Simulation summary

At the SevenNet-l3i5 (machine-learned potential) level, the barium lead tin oxide BaPbSn2O6 [P4/mmm, No. 123] (remark: without LO-TO splitting) shows a highest-frequency Γ mode without LO–TO splitting of 667 cm⁻¹.

At the MACE-MPA-0 (machine-learned potential) level, the magnesium cadmium zinc selenide MgCdZnSe3 [P3m1, No. 156] (remark: without LO-TO splitting) shows a highest-frequency Γ mode without LO–TO splitting of 256 cm⁻¹.

At the PBE+D4 level, BN [F-43m, No. 216] (+1.5% axial strain in the [111] direction) (remark: without LO-TO splitting) shows a highest-frequency Γ mode without LO–TO splitting of 1045 cm⁻¹. When unstrained BN (F-43m) is measured, the highest zone-centre phonon is 1054 cm⁻¹.

According to WC, the copper indium selenide CuInSe2 [P-4m2, No. 115] (remark: without LO-TO splitting) has a highest-frequency Γ mode without LO–TO splitting of 208 cm⁻¹. As measured, CuInSe2 (I-42d) has a highest zone-centre phonon of 212 cm⁻¹ (unpolarised far-infrared reflectivity).

According to DFT (LDA), In4Te2SeS [P3m1, No. 156] (remark: without LO-TO splitting) has a highest-frequency Γ mode without LO–TO splitting of 234 cm⁻¹.

At the MACE-MPA-0 (machine-learned potential) level, PbSi7C8 [P3m1, No. 156] (remark: without LO-TO splitting) shows a highest-frequency Γ mode without LO–TO splitting of 852 cm⁻¹.

At the PET-OMAD-S (machine-learned potential) level, the molybdenum palladium germanide MoPdGe [P4/nmm, No. 129] (remark: without LO-TO splitting) shows a highest-frequency Γ mode without LO–TO splitting of 248 cm⁻¹.

At the MACE-MPA-0 (machine-learned potential) level, WGeSiO6 [P2, No. 3] (remark: without LO-TO splitting) shows a highest-frequency Γ mode without LO–TO splitting of 935 cm⁻¹.